First-principles data

Crystal	Space group	Functional	Volume [Å³ per atom]	experimental value
Sc2MoN4	#227	r2SCAN	12.1	-
Hf2AuSb3	#115	r2SCAN	22.7	-
TlAlSe2	#140	r2SCAN	26.6	-
pyrite-type SiAs2	-	r2SCAN	18.5	volume = 18.21 Å³/atom (diffraction)
ZnAl2As4	P21	r2SCAN	23.2	-
RbAuBr4	#14	r2SCAN+rVV10	32.6	volume = 33.87 Å³/atom (diffraction)
AlOCl	#29	r2SCAN+rVV10	18.4	AlOCl (Pmmn): volume = 16.71 Å³/atom (diffraction)
CuGeI2	#164	r2SCAN+rVV10	29.9	-
LuTaC2	#123	r2SCAN+rVV10	12.2	-
CuGa3O5	#187	r2SCAN	10.7	-
MgNiZnSn	F-43m	r2SCAN	16.2	-
MgSc3O4	#221	r2SCAN	10.8	-
Sn3O4	#56	r2SCAN	17.7	-
HfCu2	P6/mmm	r2SCAN	14.8	-
Cs3(PF6)2I	#167	r2SCAN+rVV10	20.7	-
Rb2PtH3Br3	#157	r2SCAN	25.0	-